DFT results

| compound | symmetry | case | method | remark | result | measured |
|---|---|---|---|---|---|---|
| TiNbSb | Pnma | - | PET-OMat-S (machine-learned potential) | - | lowest q = 0 optical phonon frequency ν_opt (minus sign if imaginary) 29.28 cm-1 | - |
| CuPd₂Zr | I4/mmm, #139 | biaxially strained by -4.5% in the (110) plane | DFT (r2SCAN) | - | DOS within ~0.2 eV of EF 0.405 states/eV per atom; Fermi velocity averaged over the Fermi surface 4.891 10⁵ m/s; strain energy Es 67.65 meV/atom; average in-plane stress (σxx + σyy)/2 (tensile > 0) -15.32 GPa | - |
| Be2HgZnS4 | Cm | - | MACE-MPA-0 (machine-learned potential) | - | ΔHf -0.66 eV per atom | - |
| Cu₄Y₂As₅ | I4/mmm, #139 | uniaxial [110] strain of -0.8% | DFT (r2SCAN) | - | average volume per atom 17.7 Å^3/atom | - |
| Cs4MgCdSn2 | Cm | - | PET-OMAD-S (machine-learned potential) | - | ΔHf -0.20 eV per atom | - |
| Sn2S | P63/mmc | - | PET-MAD-S 1.6 (machine-learned potential) | - | ΔHf -0.02 eV per atom | - |
| Mg₄CaBaP₄ | Cmme, #67 | - | DFT (PBEsol) | doubtful | mh* (harmonic average over directions) 0.457 m₀ | - |
| Pb₂KRbSb₂ | P3m1, #156 | - | r²SCAN+SOC | doubtful: the gap is so narrow that the bands may be inverted | mh* (harmonic average over directions) 0.143 m₀ | - |
| Ba₅B₃O₉F | Cm, #8 | - | hybrid DFT (HSE06) | - | theoretical energy band gap 5.22 eV | Ba5B3O9F (orthorhombic, Sr5(BO3)3F type, Pnma): optical gap 5.42 eV (single crystal, 80 K, optical absorption) |
| NpN | P63mc | - | hybrid DFT (HSE06) | - | magnetic moment 2.00 μB/atom | NpN (NaCl type, Fm-3m): saturation moment per atom 0.7 μB (extrapolated to 0 K) |
| HfPbRb₂Se₄ | P2/m, #10 | - | DFT (PBEsol) | - | theoretical energy band gap 0.49 eV | - |
| CoW₄Nb₅ | P4/mmm, #123 | biaxially strained by -1.5% in the (100) plane | SevenNet-0 (machine-learned potential) | not the ground state | strain energy Es 4.380 meV/atom; average in-plane stress (σxx + σyy)/2 (tensile > 0) -2.720 GPa | - |
| B2 RuV | Pm3̄m, #221 | starting prototype: CsCl | DFT (PBEsol) | - | bulk elastic modulus 276 GPa | - |
| AlCu₂Rh₂Ti₃ | Pmm2, #25 | biaxially strained by +1.6% in the (001) plane | DFT (r2SCAN) | - | lattice parameter a 4.412 Å; b lattice parameter 4.482 Å; c lattice constant 5.951 Å; calculated density 7.105 g/cc; avg. NN distance rNN 2.507 Å; shortest Ti nearest-neighbour distance 2.471 Å | - |
| Pd3Zn2In | P4/mmm | -3.6% uniaxial strain along [100], other dimensions held | DFT (r2SCAN) | - | theoretical energy band gap 0.00 eV | - |
| ZnSr₂H₆ | P3̄m1, #164 | - | DFT (r2SCAN) | - | effective mass of electrons 0.37 m₀ | - |
| TaLi₇O₆ | R3, #146 | biaxially strained by +1% in the (101̄0) plane | DFT (PBEsol) | - | mh* (harmonic average over directions) 1.160 m₀; strain energy Es 0.814 meV/atom; average in-plane stress (σxx + σyy)/2 (tensile > 0) 1.854 GPa | - |
| Sn₄H₈N₂S₂ | C2/c, #15 | - | r²SCAN+rVV10+SOC | - | effective mass of electrons 0.67 m₀ | - |
| Cs2GeTe2 | Ibam | - | hybrid DFT (HSE06) | doubtful | mh* (harmonic average over directions) 0.725 m₀ | - |
| Hg₂CdMgSe₄ | P3m1, #156 | -3% (0001) biaxial strain, out-of-plane dimension fixed | DFT (r2SCAN) | - | strain energy Es 19.96 meV/atom; average in-plane stress (σxx + σyy)/2 (tensile > 0) -3.846 GPa | - |
| Cu2PtNiAl4 | Imma | - | DFT (r2SCAN) | - | average volume per atom 13.0 Å^3/atom | - |
| VTa₂S₂Se₄ | P3m1, #156 | - | r²SCAN+rVV10 | - | maximum local spin moment 1.202 μ_B | - |
| Co₃MoSi₅ | I4̄m2, #119 | - | DFT (PBEsol) | - | ΔHf -0.50 eV per atom | - |
| FeTi₃Te₆ | R3̄, #148 | - | DFT (r2SCAN) | - | DOS within ~0.2 eV of EF 0.646 states/eV per atom | - |